Simulation summary

Formula	Symmetry	System	Method	Remark	Result	experiment
D03 Fe3Ga	Fm-3m	Zr_Fe center (next to 8 Fe), sublattice concentration 1/24	r2SCAN	-	DOS within ~0.4 eV of EF 0.752 states/eV per atom; near-EF spin polarization -56.10 %; cell spin magnetic moment 57.83 μB; maximum local spin moment 2.832 μB	-
monoclinic K4NaLiP2	C2/m	-	r2SCAN	doubtful: the cell and its end members may not have kept one structure	alloy formation enthalpy from the P63/mmc parent compounds K2NaP and K2LiP 5.157 meV atom⁻¹	-
trigonal Pt2AuTe3(0001) surface	P-3m1	t_film = 15.3 Å	optB88-vdW	-	vacuum work function 5.0 eV	-
In3Ga3STe5	Cm	sheet, 1 layer	LDA	doubtful	IP 5.3 eV	-
monoclinic InAlS2	C2	-	PBEsol	doubtful	electron effective mass 0.39 m_0	-
orthorhombic Ca3CrN3(001) surface	Cmcm	t_film = 12.5 Å	r2SCAN+rVV10	doubtful: it includes the strain energy of another functional's geometry	surface energy 1.0 J/m2	-
rhombohedral RbScIn2Cl6	R3	Pb_In center (site 2 of 2), sublattice concentration 1/6	PBEsol	-	length of lattice vector a 7.636 angstrom; lattice parameter c 18.62 angstrom; mean distance between the dopant and its 6 nearest neighbours 3.282 angstrom; relative variation of the volume per atom -0.672 %	-
monoclinic Ta2W4Mo	Cm	Mo_Ta⁰ center (next to 1 Mo, 2 Ta and 5 W), 28-atom supercell	HSE06	-	DOS within ~0.4 eV of EF 0.337 states/eV per atom	-
monoclinic RbAlS2	C2	Va_Rb⁰ center, 32-atom supercell	MS-B86bl	-	maximum local spin moment 0.075 μB	-
trigonal CaMg2P2O8(10-11) surface	P-3	t_film = 11.5 Å	PBEsol	-	IP 6.7 eV	-
rhombohedral CdAt2	R-3m	nanosheet, 3 ML	rVV10	-	hole conductivity effective mass (directional harmonic mean) 0.627 m_0	-
trigonal Mg2NiO3	P-3m1	-	r2SCAN+rVV10	-	cell volume per atom 9 Å3/atom	-
rhombohedral GeSi11C2	R3m	N_C center (site 1 of 2), sublattice concentration 1/6	r2SCAN	-	length of lattice vector a 3.725 angstrom; lattice parameter c 62.96 angstrom; mean nearest-neighbor distance dNN of the dopant site 1.772 angstrom; relative variation of the volume per atom 2.768 %	-
rhombohedral ScCuO2(11-20) surface	-	t_film = 4.8 Å	HISS	-	theoretical energy gap 3.8 eV	bulk ScCuO2 (3-layer polytype, R-3m): optical gap 3.88 eV (powder, UV-vis absorption spectra)
rhombohedral Zr3TaTe8	R-3m	-	rVV10	-	B0 29 GPa	-
L11 PtCu	-	-	rVV10	-	DOS within ~0.4 eV of EF 0.587 states/eV per atom	-
orthorhombic ZrCuSi(001) surface	Pnma	t_film = 3.6 Å	r2SCAN+SOC	-	DOS within ~0.2 eV of EF 0.708 states/eV per atom	-
orthorhombic Mg2ZrIr3(010) surface	Cmmm	t_film = 6.7 Å	PBEsol	-	theoretical energy gap 0.0 eV	-
delafossite PdCoO2	R-3m	W_Co center, 14.3% W-doped	PBEsol	-	DOS within ~0.4 eV of EF 0.480 states/eV per atom	-
Hf4Se	-	(100) film, about 8 Å thick	WC	-	DOS within ~0.2 eV of EF 1.201 states/eV per atom	-
Hf3TiBi2P2	P3m1	Ge substituting for Bi (next to 6 Hf), 1 in 8	r2SCAN+SOC	doubtful: it includes the strain energy of another functional's geometry	substitution energy -0.3 eV	-
tetragonal La3Ag2Zn(110) surface	P4/mmm	t_film = 7.9 Å	vdW-DF2	-	vacuum work function 3.5 eV	-
Pt3Cu2	P4/m	(110) surface, 4.3 Å film	PBEsol	-	surface energy 2.3 J/m2	-
tetragonal Ti4IrRh(101) surface	P4/mmm	t_film = 11.6 Å	HSEsol+SOC	-	vacuum work function 3.4 eV	-